SevenNet-l3i5 (machine-learned potential) predicts that trigonal CaCdZnO3 (P3m1, no. 156) has a lowest optical phonon at the zone centre (negative if imaginary) of 33.93 cm⁻¹.
r2SCAN predicts that orthorhombic Nb2Ru4CuAl3 (Amm2, no. 38) (+0.8% biaxial strain in the (010) plane) has a density of states within about 0.2 eV of the Fermi level of 0.469 states/eV per atom, an energy relative to the unstrained cell of 1.806 meV/atom and a mean in-plane stress, positive in tension of 2.576 GPa.
PBEsol gives rhombohedral ScInGaAlO6 (R3, no. 146) (-3% biaxial strain in the (0001) plane) a computed band gap of 3.26 eV.
PBEsol+D3 gives cubic perovskite CsCdBr3 (Pm-3m) a volume of 32.4 Å³ per atom. Experiment gives CsCdBr3 (Pm-3m) a volume of 30.28 Å³/atom (diffraction).
PET-OMAD-S (machine-learned potential) predicts that tetragonal In6AlAs7 (I-4m2, no. 119) (remark: without LO-TO splitting) has a highest zone-center phonon of 335 cm⁻¹.
r2SCAN gives trigonal ZrSiC2 (P3m1, no. 156) (remark: doubtful) a hole mass (harmonic mean over directions) of 2.864 m_e.
SevenNet-l3i5 (machine-learned potential) predicts that rhombohedral HgRuP2 (R3m, no. 160) (at 3 GPa) has a volume of 20.0 Å³ per atom.
PBEsol gives tetragonal Pb3MgSnS5 (I4mm, no. 107) a volume of 24.1 Å³ per atom.